- Ba3CaSe4 (space group P4/mmm): r2SCAN+rVV10 calculated least direct gap 2.22 eV
- Ba₃TeO₄Br₂ (space group #38): HSE06 hybrid DFT calculated least direct gap 4.82 eV, calculated band gap with spin-orbit coupling 4.45 eV, calculated least direct gap with spin-orbit coupling 4.76 eV
- Fr₂TlYbF₆ (space group #225): r2SCAN meta-GGA calculated least direct gap 1.05 eV, calculated band gap with spin-orbit coupling 0.82 eV
- C₁₀H₁₂N₂O₃S (space group #2): r2SCAN+rVV10 calculated least direct gap 2.12 eV
- BiAlBr₆ (space group #2): HSE06 hybrid DFT calculated least direct gap 3.64 eV, calculated band gap with spin-orbit coupling 2.85 eV, calculated least direct gap with spin-orbit coupling 2.85 eV
- C16H20Gd2O20S2 (space group P-1): HSE06 hybrid DFT calculated least direct gap 4.76 eV
- CaWN₃ (space group #12): HSE06 hybrid DFT calculated least direct gap 1.48 eV, calculated band gap with spin-orbit coupling 1.44 eV, calculated least direct gap with spin-orbit coupling 1.47 eV
- Bi₃GaTe₆ (space group #36): HSE06 hybrid DFT calculated least direct gap 0.95 eV, calculated band gap with spin-orbit coupling 0.33 eV, calculated least direct gap with spin-orbit coupling 0.52 eV
- Rb₂MgMnCl₆ (space group #166): HSE06 hybrid DFT calculated least direct gap 5.30 eV
- C₂₈H₃₄CoN₄O₁₂ (space group #2): HSE06 hybrid DFT calculated least direct gap 3.61 eV
- NaPb2NpO6 (space group P21/c): HSE06 hybrid DFT calculated least direct gap 2.49 eV, calculated band gap with spin-orbit coupling 2.17 eV, calculated least direct gap with spin-orbit coupling 2.17 eV
- RbMgH2F (space group P4/mmm): HSE06 hybrid DFT calculated least direct gap 5.12 eV, calculated band gap with spin-orbit coupling 3.85 eV
- InI₂Br (space group #2): HSE06 hybrid DFT calculated least direct gap 2.74 eV, calculated band gap with spin-orbit coupling 2.45 eV, calculated least direct gap with spin-orbit coupling 2.60 eV
- Nd₆IrBr₁₀ (space group #2): r2SCAN+rVV10 (remark: 4f levels left out) calculated least direct gap 0.18 eV, calculated band gap with spin-orbit coupling 0.09 eV
- NaPuWO₄(SeO₄) (space group #82): HSE06 hybrid DFT calculated least direct gap 2.93 eV
- MgNiP2O7 (space group P-1): HSE06 hybrid DFT calculated least direct gap 5.12 eV
- Sr2MnZrSe5 (space group Cmc21): HSE06 hybrid DFT calculated least direct gap 1.29 eV
- Rb₃TlO₃ (space group #14): r2SCAN meta-GGA calculated least direct gap 1.96 eV, calculated band gap with spin-orbit coupling 1.95 eV
- K₂Se₅S₄ (space group #1): HSE06 hybrid DFT calculated least direct gap 1.89 eV, calculated band gap with spin-orbit coupling 1.74 eV
- Mg3ZnBr8 (space group R-3m): HSE06 hybrid DFT calculated least direct gap 4.53 eV, calculated band gap with spin-orbit coupling 4.37 eV, calculated least direct gap with spin-orbit coupling 4.37 eV
- cubic perovskite CsCdBr3 (space group Pm-3m): HSE06 hybrid DFT calculated least direct gap 2.42 eV, calculated band gap with spin-orbit coupling 1.82 eV, calculated least direct gap with spin-orbit coupling 2.22 eV [observed: CsCdBr3 (P63/mmc): optical gap = 4.1 eV (experimental value quoted from earlier work)]
- SrNiF₄ (space group #36): HSE06 hybrid DFT calculated least direct gap 6.42 eV
- Cs₂CoBr₂F₂ (space group #12): HSE06 hybrid DFT calculated least direct gap 4.72 eV
- Ba₃V₄S₁₃ (space group #15): HSE06 hybrid DFT calculated least direct gap 1.94 eV, calculated band gap with spin-orbit coupling 1.90 eV
- IrGeP (space group #31): HSE06 hybrid DFT calculated least direct gap 1.07 eV, calculated band gap with spin-orbit coupling 0.45 eV, calculated least direct gap with spin-orbit coupling 1.04 eV
- Pb2O3 (space group Pmn21): r2SCAN meta-GGA calculated least direct gap 0.76 eV, calculated band gap with spin-orbit coupling 0.42 eV
- Cs₂Ac₂PaS₆ (space group #12): HSE06 hybrid DFT calculated least direct gap 2.17 eV
- Rb₂Cd₂Se₂S (space group #12): HSE06 hybrid DFT calculated least direct gap 2.29 eV, calculated band gap with spin-orbit coupling 2.26 eV
- CuPuCl4 (space group C2/c): HSE06 hybrid DFT calculated least direct gap 3.04 eV
- C₁₂H₂₆Cl₂N₂O₄Pd (space group #2): HSE06 hybrid DFT calculated least direct gap 4.05 eV, calculated band gap with spin-orbit coupling 3.94 eV
- Pb₄(BO₃)₂(SO₄) (space group #14): HSE06 hybrid DFT calculated least direct gap 4.39 eV, calculated band gap with spin-orbit coupling 3.95 eV, calculated least direct gap with spin-orbit coupling 4.13 eV [observed: band gap = 4.03 eV (monoclinic)]
- Cs2PbCl6 (space group Fm-3m): GW (G₀W₀@r2SCAN) calculated least direct gap 3.61 eV, quasiparticle weight at valence top 0.75, quasiparticle weight at conduction bottom 0.80, calculated band gap with spin-orbit coupling 3.58 eV, calculated least direct gap with spin-orbit coupling 3.62 eV